DFT results

We ran r2SCAN on Mn₆PdFe₂ in C2/m ((001)-plane biaxial strain: +1.6%) (remark: not the ground state; doubtful) and found that its magnetization M is 1.2 μB per atom. We ran r2SCAN on orthorhombic AgCNS in Pnnm (uniaxial [001] strain of +2%, laterally clamped) and found that its electron effective mass m* is 0.75 mₑ. When Os3Pd4 in C2/m is calculated with PET-OMat-S (machine-learned potential), the G_Hill is 113.8 GPa, the isotropic Young's modulus in the Voigt–Reuss–Hill (VRH) scheme is 292.9 GPa, the ν (Hill average) is 0.287, the longitudinal sound speed in the polycrystalline material is 4.894 km/s, the isotropic aggregate V_S is 2.674 km/s and the Debye temperature from elastic constants is 361.1 K. We ran SevenNet-l3i5 (machine-learned potential) on LuSmSi in I4/mmm and found that its incompressibility is 70 GPa. We ran PBEsol on UOS in P4/nmm and found that its magnetization M is 0.6 μB per atom. When SiGe4C3 in I-42m (+4.5% biaxial strain in the (100) plane) is calculated with SCAN+rVV10, the mean atomic volume is 15 Å³/atom. When AgAu₈ in I4/mmm (+0.5% [110] uniaxial strain) is calculated with PET-OMat-S (machine-learned potential), the elastic strain energy is 0.022 meV/atom and the uniaxial stress σ (positive in tension) is 0.123 GPa. When PtRh₆Co in P4/mmm is calculated with HISS, the density of states within about 0.4 eV of the Fermi energy is 0.631 states/eV per atom, the spin polarization near the Fermi level is -6.73 % and the largest local magnetic moment (spin contribution) is 2.612 Bohr magnetons. When Sr₂Ca₂AsBiO in I4mm ((110)-plane biaxial strain: +3%) is calculated with HLE17, the electron effective mass m* is 0.31 mₑ. When Hf₃SiO₈ in I4̄2m is calculated with HISS+SOC, the computed energy band gap is 7.2 eV. When CoCdF₅ in Immm (non-spin-polarized) is calculated with HSE06, the unit-cell edge length b is 6.401 angstrom, the c is 7.949 angstrom, the theoretical density is 4.691 g/cc and the average nearest-neighbor distance is 1.876 angstrom. We ran PET-OMat-S (machine-learned potential) on MoTiSr₂O₆ in Fm3̄m and found that its mean atomic volume is 13 Å³/atom. When PtCoBa₂N in P4/mmm (pressure: 6 GPa) is calculated with r2SCAN, the magnetization M is 0.0 μB per atom. We ran HSE06 on LiAg₂SbSe₄ in I4̄2m and found that its computed energy band gap is 1.1 eV. We ran LDA on In₃Sc₄Te in Cmmm (remark: doubtful: it includes the strain energy of another functional's geometry) and found that its ΔE_f is -0.5 eV/atom. When InPd₅Zr₄ in P4/mmm is calculated with SevenNet-l3i5 (machine-learned potential) (remark: without LO-TO splitting), the highest Γ-point phonon frequency is 194 1/cm. When RuLaSr₂O₆ in P1̄ (with the lattice vectors of Ba₂LaRuO₆) is calculated with vdW-DF-cx, the largest local magnetic moment (spin contribution) is 1.915 Bohr magnetons. When Sc2Bi4O9 in C2/m is calculated with r2SCAN, the average Sc-site bond length (8 nearest neighbors) is 2.438 angstrom. We ran SCAN+rVV10 on NiRe2O8 in P-3 (spins up-up-down) and found that its largest local magnetic moment (spin contribution) is 1.700 Bohr magnetons and its energy relative to the FM-initialized state is -0.003 meV per Ni atom. We ran PET-OMAD-S (machine-learned potential) on HgYSTe in R3̄m (remark: doubtful: it includes the strain energy of another functional's geometry) and found that its ΔE_f is -1.1 eV/atom. We ran HSE06 on FeY₈ in P6̄2m and found that its computed energy band gap is 0.0 eV. We ran r2SCAN on AlIn₄N₄As in R3m (uniaxial [0001] strain of +2.4%, laterally clamped) (remark: doubtful) and found that its elastic strain energy is 6.637 meV/atom. When Al₃Ti₉CN₂ in P3̄m1 is calculated with r2SCAN, the density of states within about 0.4 eV of the Fermi energy is 0.857 states/eV per atom. When ZnCd7SeTe7 in Pmm2 is calculated with r2SCAN, the ΔE_f is -0.6 eV/atom. When Ac₂CdO₄ in I4/mmm is calculated with N12, the lowest optical phonon frequency at Γ (imaginary shown as negative) is -128.7 1/cm, the average electronic part of the relative permittivity is 4.684, the isotropically averaged refractive index n(λ → ∞) is 2.164 and the birefringence n_∥ − n_⊥ relative to the optic axis is 0.107. When SnMg₂SiN₄ in I4̄ is calculated with r2SCAN, the ΔE_f is -0.9 eV/atom. We ran OFR2 on MnAgTe₂ in R3m (remark: not the ground state; doubtful: it includes the strain energy of another functional's geometry) and found that its ΔE_f is -0.2 eV/atom. When ordered Mg₀.₂₅Zn₀.₇₅O in Pm (+0.75% [001] uniaxial strain) is calculated with HSE06@PBE, the computed direct gap E_g,dir is 3.104 eV. In the lab, Mg0.25Zn0.75O (alloy, P63mc) shows a band gap of 3.83 eV (film, optical absorption). We ran rMGGAC on AlHf₄C₂As in P6̄m2 and found that its density of states within about 0.2 eV of the Fermi energy is 0.375 states/eV per atom. When Ta8Hg in I4/mmm is calculated with r2SCAN, the theoretical density is 16.62 g/cc, the average nearest-neighbor distance is 2.845 angstrom, the a is 9.759 angstrom, the c is 3.458 angstrom and the average Hg-site bond length (14 nearest neighbors) is 3.092 angstrom. We ran r²SCAN+SOC on Ta₃BC₃ in Imm2 and found that its computed energy band gap is 0.0 eV. When Ni₂CoWMoSi₄ in C2 is calculated with BEEF-vdW, the density of states within about 0.4 eV of the Fermi energy is 0.547 states/eV per atom.